Calculated properties

[GGA-PBEsol] ordered MnCo2Al1.5In1.5 (space group I4/mmm): density of states within about 0.4 eV of the Fermi level = 0.615 states/eV per atom, spin polarisation near the Fermi level = -12.51 %, shear modulus (Hill average) = 65.29 GPa, Young's modulus (Hill average) = 169.8 GPa, elastic constant C11 = 237.4 GPa, elastic constant C12 = 89.93 GPa
[SevenNet-0 (machine-learned potential)] Fe6CoNi2Si3 (space group Imm2): shear modulus (Hill average) = 38.12 GPa, Young's modulus (Hill average) = 106.8 GPa, highest zone-centre vibration of the computed cell = 343.7 cm⁻¹, energy of mixing from Fe2CoSi and Fe2NiSi in the F-43m structure = -4.474 meV/atom, Poisson's ratio (Hill average) = 0.400, longitudinal speed of sound in a polycrystal = 5.550 km/s
[SOGGA11] In4GaN5 (space group Imm2) (remark: doubtful: the gap is so narrow that the bands may be crossed or inverted): calculated band gap = 0.03 eV [observed: Ga0.2In0.8N (alloy, P63mc): band gap 0.98 eV (film, 10 K, photoluminescence)]
[GGA-PBEsol] Lu3Zr (space group Pm-3m): volume = 25.5 Å³/atom
[r²SCAN] BeCu2Cl4 (space group I-42m), at 16 GPa (remark: without LO-TO splitting): highest zone-center phonon = 628 cm-1
[GGA-PBEsol] Cu2HgSiSeTe3 (space group Cm): elastic Debye temperature = 212.9 K
[GGA-PBEsol] RbSc2Cl7 (space group Cmmm), +1.5% biaxial strain in the (001) plane: calculated band gap = 2.48 eV
[r²SCAN] Zr2CO (space group R-3m), uniaxial strain ε = +0.5% along [0001]: density of states within about 0.2 eV of the Fermi level = 0.283 states/eV per atom, mean Fermi velocity = 6.700 10⁵ m/s, Drude plasma energy (mean over directions) = 5.806 eV, Drude plasma energy (in the basal plane) = 6.672 eV, Drude plasma energy (along c) = 3.480 eV, resistivity times mean free path, ρλ (mean over directions) = 12.31 10⁻¹⁶ Ω m²
[LDA] ReAlSi (space group P4/nmm): calculated smallest direct gap = 1.189 eV
[HSE] Zn3Sc2Os (space group P4/mmm), keeping the Mg3Sc2Os lattice: lowest optical phonon at the zone centre (negative if imaginary) = 25.98 cm⁻¹
[B3LYP] ordered Sr2Si0.5Ge0.5O4 (space group F222), shear strain of +0.75% between the [100] and [001] directions (remark: without LO-TO splitting): highest zone-center phonon = 869 cm-1
[HSE] ordered Cd0.5Hg0.5BiAs (space group Pm): density of states within about 0.4 eV of the Fermi level = 0.287 states/eV per atom, energy of mixing from HgBiAs and CdBiAs in the P3m1 structure = 6.314 meV/atom